According to WC, Br1 Cl1 Cs2 (Fm-3m) has a directional harmonic mean hole mass ⟨1/mh*⟩⁻¹ of 1.149 m_e.
According to MACE-MPA-0 (machine-learned potential), TiNbO4 (P-421m) has a cell volume per atom of 11.5 A^3/atom.
According to SevenNet-l3i5 (machine-learned potential), As4 In5 P1 (R3m) has a GH of 23.29 GPa, a Hill Young's modulus EH of 60.44 GPa, an elastic constant C11 of 83.19 GPa, an elastic constant C12 of 34.54 GPa, an elastic constant C13 of 30.89 GPa and an elastic constant C33 of 88.94 GPa.
At the r2SCAN meta-GGA level, a neutral Ta-on-Nb antisite (site 1 of 3) in TaNb3N4 (Pmm2) (32-atom cell) shows a calculated HOMO-LUMO gap of 0.000 eV.
At the r2SCAN meta-GGA level, a (110)-oriented surface of titanium(IV) oxide(B) (C2/m) (10.7 Å thick layer) shows an ionization potential (IP) of 7.61 eV. Experiment gives TiO2 (P42/mnm) an ionisation energy of 8.2 eV ((110) face).
At the r2SCAN meta-GGA level, Sb(Ge) (site 1 of 2) in GeSe2 (germanium(IV) selenide) (Fdd2) (doped with 16.7% antimony) shows a total magnetization of the cell of 1 μ_B and a maximum local spin moment of 0.218 μ_B.
At the GGA-PBEsol level, the (010) surface of Al3PAsSb (Cm) (6.1 Å film) shows an average nearest-neighbor distance of 2.420 Å, a height difference between the highest and lowest nuclei in the film of 4.803 Å and a minimum nearest-neighbour distance of 2.325 Å.
At the GGA-PBEsol level, v(Si)^{0} (site 3 of 5) in Ge1 Si1 (Cm) (30 atoms per supercell) (remark: doubtful) shows a total magnetization of the cell of 0.369 μ_B and a maximum local spin moment of 0.047 μ_B.
At the GGA-PBE level, a freestanding sheet of Sb1 Se4 V1 (P2/m) (1-layer slab) shows a work function φ of 5.25 eV.
At the GGA-PBE level, Pt2Pb7Sn (Cm) shows a mean density of states in a window of roughly ±0.4 eV centred on EF of 0.502 states/eV per atom.
At the SevenNet-l3i5 (machine-learned potential) level, Mo3 Si8 W1 (Immm) shows a GH of 95.42 GPa and a Hill Young's modulus EH of 247.9 GPa.
At the TPSS level, B1 Co2 P1 W2 (Pmn2_1) (remark: doubtful: it includes the strain energy of another functional's geometry) shows a formation energy of -0.45 eV atom⁻¹.
At the GGA-PBEsol level, Cd1 Mg1 Te2 (P-4m2) shows a cell length a of 4.580 Å and a cell length c of 6.442 Å.
According to DFT-LDA, Pb(Sb) (site 2 of 2) in a sheet of GeSb2Te4 (GST-124) (doped with 12.5% lead) (remark: doubtful) has a work function φ of 5.07 eV.
At the MACE-MPA-0 (machine-learned potential) level, v(Sc)^{0} in Al2 In1 N4 Sc1 (P3m1) (32-atom supercell, elemental reference states) shows a defect formation enthalpy ΔHf of 8.53 eV.
According to r2SCAN meta-GGA, a slab cut parallel to the (110) plane of NiAl (nickel monoaluminide) (t ≈ 12 Å, outermost Al atoms replaced with Pt) has a mean density of states in a window of roughly ±0.2 eV centred on EF of 0.581 states/eV per atom.
According to GGA-PBE, Sb substituting for Si in HfPdSi (Pnma) (1 in 8) has a calculated HOMO-LUMO gap of 0.000 eV.
According to GGA-PBE, In3AlGa2N6 (C2/m) (remark: doubtful) has a low-frequency dielectric constant of 50.1.
According to PET-OMAD-S (machine-learned potential), Nb1 Si4 Ti1 (F222) has a cell volume per atom of 14.1 A^3/atom.
At the GGA-PBE level, the Al1 Ga2 P2 Sb1(11-20) surface (P3m1) (4.1 Å thick layer) shows a CBM depth below vacuum of 3.66 eV.
At the GGA-PBEsol level, Mn(Sn) (site 2 of 2) in Ge2 Sn1 (P3m1) (1-in-8 replacement) shows a cell length a of 4.165 Å, a cell length c of 10.40 Å, a mean dopant–neighbour distance over the 4 closest atoms of 2.413 Å and a relative change in volume per atom of -2.512 %.
According to GGA-PBE, the hexagonal close-packed lutecium(11-20) surface (5.3 Å thick layer) has a work function φ of 3.01 eV. Measurements on Lu (P63/mmc) find a work function of 3.3 eV (experimental value quoted from Michaelson's 1977 compilation).
According to GGA-PBEsol, Al3 As5 In2 (C2) has a directional harmonic mean hole mass ⟨1/mh*⟩⁻¹ of 0.154 m_e.
According to r2SCAN meta-GGA, a neutral O vacancy (site 4 of 4) in WRu3O8 (Pmmm) (24-atom cell, from the pure elements) (remark: doubtful: the cells may differ in a second way, such as a distortion that only some of them made, so their differences needn't come from the stated change) has a defect formation enthalpy ΔHf of 4.82 eV.
At the GGA-PBEsol level, Li(i)^{0} in alpha-quartz silicon(IV) oxide (27-atom host supercell, O-rich regime) shows a defect formation enthalpy ΔHf of 1.34 eV.
At the GGA-PBEsol level, the Al2 Ni1 Ru1(110) surface (P4/mmm) (10.5 Å thick layer) shows a surface energy of 2.21 J m-2.
According to GGA-PBEsol, a (100)-oriented surface of NaZnSb (sodium zinc antimonide) (P4/nmm) (8.8 Å thick layer) has an ionization potential (IP) of 3.41 eV.
According to PET-OMat-S (machine-learned potential), half-Heusler LuNiSb has a cell volume per atom of 20.4 A^3/atom. In experiments on it, the volume is 20.04 Å³/atom (diffraction).
At the GGA-PBE level, the (110) surface of Li3As (Fm-3m) (6.5 Å film) shows an average nearest-neighbor distance of 2.541 Å, a height difference between the highest and lowest nuclei in the film of 4.588 Å and a minimum nearest-neighbour distance of 2.484 Å.
According to DFT-LDA, C2 Mo1 S2 W1 (Cm) has a minimum nearest-neighbour distance of 1.412 Å.
According to PET-MAD-S 1.6 (machine-learned potential), Si3Ge5 (P-43m) has a GH of 44.96 GPa, a Hill Young's modulus EH of 112.5 GPa, an enthalpy of mixing ΔH_mix with respect to pure Fd-3m germanium and Fd-3m silicon of 6.090 meV/atom, a ν (Hill average) of 0.251, a calculated Vickers hardness (empirical relation) of 6.789 GPa and a longitudinal sound velocity vl (polycrystalline) of 5.628 km s⁻¹.
According to GGA-PBEsol, Al4 As1 P2 Sb1 (Pmm2) has a directional harmonic mean hole mass ⟨1/mh*⟩⁻¹ of 0.354 m_e.